PET-OMat-S (machine-learned potential) predicts that zinc-blende GaSb (F-43m) (-1.6% uniaxial strain along [001]) has an energy relative to the unstrained structure of 1.220 meV/atom and an axial stress under uniaxial loading (tensile positive) of -0.813 GPa.
r2SCAN predicts that ZrTiN2 (P4/mmm) (-0.5% uniaxial strain along [001]) has a theoretical E_gap of 0.00 eV.
PBE predicts that hexagonal Nb3FeCo8 (P6_3mc, hexagonal) has a lattice parameter a of 4.733 Å and a c of 15.37 Å.
r2SCAN gives monoclinic ordered Ge1.5Si1.5N4 (Pm, monoclinic) ((001) plane strained biaxially by +1.5%, remaining dimensions unchanged) a theoretical minimum vertical band gap of 3.631 eV.
LDA gives ZnSe2 (P63/mmc) (remark: doubtful) a D(E) averaged from about 0.2 eV below to about 0.2 eV above EF of 0.686 states/eV per atom.
r2SCAN gives layered LiCrO2 (R-3m) (remark: not the ground state) a magnetic moment of 0.75 μB/atom.
PBEsol gives tetragonal LiLaSb2 (P4/nmm, tetragonal) (under biaxial strain of -0.75% in the (001) plane) an energy relative to the unstrained structure of 0.632 meV/atom and a ⟨σ∥⟩ (tension positive) of -0.702 GPa.
SCAN gives tetragonal CdVO3 (P4mm, tetragonal) (keeping the PbVO3 lattice) a D(E) averaged from about 0.2 eV below to about 0.2 eV above EF of 0.146 states/eV per atom, a DOS spin polarization near EF of 77.85 % and a highest spin moment of any atom of 0.899 Bohr magnetons.
PBEsol predicts that trigonal LiAu2 (P-3m1, trigonal) has a D(E) averaged from about 0.2 eV below to about 0.2 eV above EF of 0.253 states/eV per atom and an average Fermi velocity of 11.93 10⁵ m/s.
PBE gives tetragonal FeNiZnSn (P4mm, tetragonal) a ΔEf of 0.09 eV/atom.
WC gives tetragonal B2AsSb (P-4m2, tetragonal) (under biaxial strain of +2% in the (001) plane) an energy relative to the unstrained structure of 9.269 meV/atom and a ⟨σ∥⟩ (tension positive) of 4.446 GPa.
PET-OMat-S (machine-learned potential) predicts that umangite (Cu3Se2) has an atomic volume of 17.7 Å³ per atom. Measurements on Cu3Se2 (P-421m) find a volume of 17.56 Å³/atom (diffraction).
PW91 gives rhombohedral ordered GaP0.25As0.75 (R3m, rhombohedral) (uniaxial strain ∥ [0001]: -4.5%) an effective mass of electrons of 0.11 mₑ. Experimentally, GaP0.25As0.75 (alloy, F-43m) has an electron mass of 0.15 m_e (5.7e+18 carriers per cm³, 300 K, n-type, reflectivity and Faraday rotation).
PBE predicts that cubic ZnMn2Te4 (Fd-3m, cubic) (under biaxial strain of -0.75% in the (111) plane) has a lattice parameter a of 11.46 Å, a calculated density of 6.057 g/cm3, a mean distance to the closest neighbouring atom of 2.687 Å, a smallest first-neighbour distance of zinc of 2.655 Å, a maximum first-shell bond length around zinc of 2.661 Å and a strain component in the direction normal to (111) of 0.600 %. In the lab, unstrained ZnMn2Te4 (spinel, Fd-3m) shows a = 11 Å (sample contains ZnTe and unknown impurity, X-ray diffraction).
LDA predicts that hexagonal Li8SnO6 (P6_3cm, hexagonal) has a Voigt–Reuss–Hill shear modulus of 46.08 GPa, a VRH Young's modulus of 116.4 GPa, a C11 of 137.9 GPa, a C12 of 63.96 GPa and a C13 of 48.47 GPa.
HSE06@PBE predicts that orthorhombic Cd2Zn2PbGeO8 (Pmm2, orthorhombic) has a theoretical minimum vertical band gap of 1.504 eV.
vdW-DF-cx gives orthorhombic LuVHg (Fmm2, orthorhombic) (under biaxial strain of -2% in the (010) plane) a magnetic moment of 0.00 μB/atom.
HSE06 predicts that cubic Ca3SnO (Pm-3m, cubic) (keeping the Sr3SnO lattice) has a theoretical minimum vertical band gap of 0.600 eV.
PBE predicts that GeSi3 (C2) (remark: doubtful) has a D(E) averaged from about 0.2 eV below to about 0.2 eV above EF of 0.104 states/eV per atom.
PBEsol gives trigonal BaGa2H2 (P-3m1, trigonal) (+3% [0001] uniaxial strain, lateral dimensions fixed) a D(E) averaged from about 0.2 eV below to about 0.2 eV above EF of 0.067 states/eV per atom, an energy relative to the unstrained structure of 2.030 meV/atom and an axial stress under uniaxial loading (tensile positive) of 1.628 GPa.
PBE predicts that Ta3CN2 (Imm2) (+2.25% shear strain between [001] and [100]) has a D(E) averaged from about 0.4 eV below to about 0.4 eV above EF of 0.229 states/eV per atom.
optB88-vdW predicts that monoclinic Co4HfZrSi4 (C2/m, monoclinic) ((100) plane strained biaxially by +2%, remaining dimensions unchanged) has a D(E) averaged from about 0.2 eV below to about 0.2 eV above EF of 0.605 states/eV per atom.
PBE+D3(BJ) predicts that cubic RbCl (Fm-3m, cubic) (keeping the KCl lattice) has an effective mass of electrons of 0.40 mₑ. Experiment gives unstrained RbCl (Fm-3m) an electron mass of 1.038 m_e (polaron mass, low temperature, cyclotron resonance).
MACE-MPA-0 (machine-learned potential) predicts that trigonal InGa3Al2N6 (P3m1, trigonal) has an atomic volume of 12.0 Å³ per atom.